First-principles data

compound  space group  system  theory  remark  result  measured
orthorhombic Mo2Fe  Fmmm, no. 69  -  r2SCAN  -  D(E) averaged from about 0.2 eV below to about 0.2 eV above EF 0.625 states/eV per atom; average electron speed at the Fermi level 5.711 10⁵ m/s; spin polarization near the Fermi level 19.15 %; maximum spin magnetic moment on a single atom 2.621 μB  -
tetragonal HgZnTe2  P-4m2, no. 115  -  PBE  -  ΔEf -0.30 eV atom⁻¹  -
tetragonal strontium aluminum niobate  I4/m, no. 87  -  revTPSS  -  ΔEf -2.99 eV atom⁻¹  -
boron nitride  -  freestanding sheet  SCAN  -  ionization potential (IP) 6.05 eV  -
monoclinic IrCoSi2  P2_1, no. 4  uniaxial strain ε = +1.2% along [001]  PBEsol  -  calculated E_gap 0.00 eV  -
trigonal Zr5S8Se2  P-3m1, no. 164  in the Sn5S8Se2 lattice  r2SCAN+rVV10  -  calculated E_gap 0.77 eV  -
trigonal VMoSSeTe2  P3m1, no. 156  under 1 GPa pressure  PBE+D3(BJ)  -  a-axis length 3.349 angstrom; c 25.31 angstrom; ρ_calc 6.932 g/cm3; average nearest-neighbor distance 2.522 angstrom; shortest Mo–neighbor distance in the first coordination shell 2.419 angstrom; maximum first-shell Mo–neighbour separation r_max 2.715 angstrom  -
rhombohedral GaAl6N7  R3m, no. 160  (0001)-plane biaxial strain: -1.5%  PET-OMAD-S+D3(BJ) (machine-learned potential)  -  volume per atom 10.2 Å3/atom  -
LuYTa2O8  C2  -  PBE  -  ρ_calc 8.440 g/cm3; average nearest-neighbor distance 1.969 angstrom; a-axis length 7.004 angstrom; c 5.079 angstrom; β (conventional cell) 130.8 °  -
tetragonal Cu2CdSnTe4  I-42m, no. 121  (001) plane strained biaxially by +2.4%, remaining dimensions unchanged  PET-OMAD-S (machine-learned potential)  -  energy relative to the unstrained structure 10.22 meV/atom; mean in-plane stress σ∥ (positive = tensile) 2.201 GPa  -
monoclinic Ta2Ru2CN3  C2/m, no. 12  -  PBEsol  -  mean distance between the ruthenium site and the 6 closest atoms 2.223 angstrom  -
theta-alumina  C2/m, no. 12  -  revPBE  -  calculated lowest direct band-gap energy E_dir 4.842 eV  Al2O3 (R-3c): band gap 9.57 eV (at an unstated temperature, by vacuum ultraviolet spectroscopy)
tetragonal AlGaBi2  P-4m2, no. 115  -  TPSS  doubtful: it includes the strain energy of another functional's geometry  ΔEf 0.11 eV atom⁻¹  -
tetragonal calcium metaniobate  P4_2/mnm, no. 136  (001)-plane biaxial strain: -2.4%  r2SCAN  -  directionally averaged hole effective mass (harmonic mean) 2.212 m_0; mean in-plane stress σ∥ (positive = tensile) -8.167 GPa  -
W2Se3S  -  freestanding sheet, ε_biax = +2.4% in plane  r2SCAN  -  electron band mass 0.30 m_0  -
trigonal Si2CGe  P3m1, no. 156  uniaxial strain ε = +0.8% along [11-20]  PBEsol  -  D(E) averaged from about 0.2 eV below to about 0.2 eV above EF 0.192 states/eV per atom; axial stress under uniaxial loading (tensile positive) 0.697 GPa  -
ZrSiC2  P3m1  -  PBEsol  -  lowest Γ-point phonon frequency excluding acoustic modes (imaginary reported as negative) 18.39 1/cm  -
Hf2TiSnS8  -  freestanding sheet, +1.5% in-plane uniaxial strain perpendicular to the shortest lattice vector  PBE  -  electron band mass 0.36 m_0  -
breithauptite (nickel antimonide)  -  uniaxial strain ε = -2% along [0001]  LAK  -  volume per atom 17.9 Å3/atom  unstrained NiSb (P63/mmc): volume 17.22 Å³/atom (diffraction)
tetragonal MnFePt6  P4/mmm, no. 123  -  SevenNet-l3i5 (machine-learned potential)  without LO-TO splitting  highest-frequency Γ mode without LO–TO splitting 225 1/cm  -
trigonal WMoB  P3m1, no. 156  -  PBEsol  -  ρ_calc 12.68 g/cm3; average nearest-neighbor distance 2.154 angstrom; a-axis length 3.059 angstrom; c 4.694 angstrom; mean distance between the boron site and the 6 closest atoms 2.156 angstrom  -
orthorhombic neodymium oxybromide  Cmme, no. 67  -  HSE06  -  calculated E_gap 4.51 eV  -
monoclinic HZO  Pc, no. 7  (100)-plane biaxial strain: -1%  PBEsol  -  energy relative to the unstrained structure 2.750 meV/atom; mean in-plane stress σ∥ (positive = tensile) -3.804 GPa  -
Mg3Y2Sb4  P-43m  -  mBJ  -  directionally averaged hole effective mass (harmonic mean) 0.460 m_0  -